Computed values

Compound & Symmetry & System & Method & Remark & Result & experiment \\
\hline
B4 MgSe & - & temperature: 300 & Boltzmann equation in the hybrid HSE06 & - & mean lattice thermal conductivity at 300 K by the Boltzmann equation in HSE06 23.53 W/(m K); lattice thermal conductivity in its worst direction at 300 K by the Boltzmann equation in HSE06 22.18 W/(m K); ratio of the best direction's lattice thermal conductivity to the worst's at 300 K by the Boltzmann equation in HSE06 1.18; mean width of the phonons, as a share of their frequency, at 300 K by the Boltzmann equation in HSE06 0.80 %; share of the lattice thermal conductivity that is tunnelling between modes at 300 K by the Boltzmann equation in HSE06 0.00 % & - \\
V2In2O7 & No. 12 & - & r2SCAN & without LO-TO splitting & top optical phonon 788 cm-1 & - \\
Ga2ZnPt5 & No. 65 & - & Meep, on r²SCAN & - & wire-grid extinction ratio at 365 nm 27.1 dB; wire-grid transmittance at 365 nm 66 % & - \\
TaTiSe & No. 129 & - & r2SCAN & - & net moment 0.00 μB/atom & - \\
Li2BaGeSe4 & I-42m & - & HSE06 & - & net moment 0.00 μB/atom & - \\
ordered AgIn0.5Ga0.5O2 & No. 164 & - & HSE06 & - & net moment 0.00 μB/atom & - \\
Ba2CrVO6 & P63/mmc & - & r²SCAN+U & - & net moment 0.00 μB/atom & - \\
Pt5Pd2Fe & No. 123 & - & r2SCAN & - & volume 14.9 Å³/atom & - \\
GaScO3 & No. 33 & - & r²SCAN+rVV10 & - & least principal strain coefficient in a field along the polar axis -1.8 pC/N; largest coupling of a shear thickness vibration 0.6 %; largest transverse coefficient e31,f of a clamped film 0.41 C/m²; largest harvesting figure e31,f²/ε 1.4 GPa & - \\
Al4CdAs4S & No. 44 & - & r2SCAN & - & net moment 0.00 μB/atom & - \\
LiY2Ti2O5S2 & Immm & - & r2SCAN & - & shear modulus 73 GPa; Young's modulus 185 GPa & - \\
ordered Mg0.2Zn0.8S & No. 82 & - & r2SCAN & - & net moment 0.00 μB/atom & - \\
Ga2S3 & No. 164 & - & HSE06+D3 & - & volume 18.4 Å³/atom & Ga2S3 (Cc): volume = 21.34 Å³/atom (294 K, diffraction) \\
Nb4SiTe4 & No. 55 & - & r²SCAN+rVV10 & - & transmittance of daylight through a film 200 nm thick 0.00 %; plasmonic quality −ε1/ε2 at 555 nm 0.00; reflectance at 555 nm 41 %; contrast of the reflectance between polarisations at 555 nm 5 points & - \\
AlYSe3 (22-1) surface & No. 14 & - & r2SCAN & - & surface energy 0.48 J/m2 & - \\
YLa2O3 & No. 164 & - & r2SCAN & - & mean ε2 of the transitions between bands from 800 to 2500 nm 31.2; mean absorption of a small sphere in water from 700 to 1350 nm 4.9 μm² per μm³; mean absorption of a small sphere in water from 400 to 700 nm 59.9 μm² per μm³ & - \\
FeNb8 & No. 148 & - & r²SCAN+rVV10 & - & largest atomic moment 2.18 μB; magnetisation 0.00 T; size of the spin polarisation at Fermi level 0.00 %; lead of parallel spins over the best other order -53 meV per magnetic atom & - \\
InY3O6 (131) surface & No. 36 & - & r2SCAN & - & surface energy 1.27 J/m2 & - \\
V3LiO6 & No. 146 & - & HSE06 & - & theoretical least direct gap 1.32 eV & - \\
Al4GeO8 & No. 12 & - & Boltzmann equation in r²SCAN & - & share of the lattice thermal conductivity that is tunnelling between modes at 300 K by the Boltzmann equation in r2SCAN 1.81 %; ratio of the best direction's lattice thermal conductivity to the worst's at 300 K by the Boltzmann equation in r2SCAN 2.54; lattice thermal conductivity in its worst direction at 300 K by the Boltzmann equation in r2SCAN 16.26 W/(m K); mean width of the phonons, as a share of their frequency, at 300 K by the Boltzmann equation in r2SCAN 0.83 %; mean lattice thermal conductivity at 300 K by the Boltzmann equation in r2SCAN 26.93 W/(m K); mean lattice thermal conductivity in r2SCAN at 300 K in grains of 20 nm 9.46 W/(m K) & - \\
La3BiO6 & Cmcm & - & r2SCAN & - & net moment 0.00 μB/atom & - \\
K2GeAs2 & No. 72 & - & r2SCAN & - & bulk modulus 22 GPa & - \\
Y2O2(O2) & C2/m & - & Boltzmann equation in the hybrid HSE06 & - & share of the lattice thermal conductivity that is tunnelling between modes at 300 K by the Boltzmann equation in HSE06 1.16 %; ratio of the best direction's lattice thermal conductivity to the worst's at 300 K by the Boltzmann equation in HSE06 1.18; lattice thermal conductivity in its worst direction at 300 K by the Boltzmann equation in HSE06 15.11 W/(m K); mean width of the phonons, as a share of their frequency, at 300 K by the Boltzmann equation in HSE06 1.23 %; mean lattice thermal conductivity in HSE06 at 300 K 16.9 W/(m K) & - \\
wurtzite MgO & No. 186 & - & Boltzmann equation in the hybrid HSE06 & - & share of the lattice thermal conductivity that is tunnelling between modes at 300 K by the Boltzmann equation in HSE06 0.09 %; ratio of the best direction's lattice thermal conductivity to the worst's at 300 K by the Boltzmann equation in HSE06 1.22; lattice thermal conductivity in its worst direction at 300 K by the Boltzmann equation in HSE06 101.22 W/(m K); mean width of the phonons, as a share of their frequency, at 300 K by the Boltzmann equation in HSE06 0.43 %; mean lattice thermal conductivity in HSE06 at 300 K 108.6 W/(m K) & MgO (Fm-3m): thermal conductivity = 36 W/(m K) (filler material) \\
Ag8Pd3 & No. 12 & - & r2SCAN & - & volume 16.5 Å³/atom & - \\
YRh5 & P6/mmm & (30-31) surface & r2SCAN & - & surface energy 1.95 J/m2 & - \\
AgSc3S (101) surface & No. 62 & - & r2SCAN & - & work function 3.32 eV & - \\
Al4PtTb2Ge2 & No. 139 & - & PBEsol & - & phonon-limited resistivity at 300 K 26.9 μΩ cm & - \\
Cd6RhO8 & Fm-3m & - & HSE06 & - & theoretical band gap 0.94 eV & - \\
AlCdCuS3 & No. 20 & - & r2SCAN & - & volume 20.5 Å³/atom & - \\
ullmannite-type PdSbS & No. 198 & - & PBEsol & - & bulk modulus 106 GPa & - \\
Sc4SbS3 & No. 194 & - & r2SCAN & - & density 4.26 g/cm³; energy above competing phases 38 meV/atom; cohesive energy 5.26 eV/atom; states at Fermi level 0.55 per eV per atom & - \\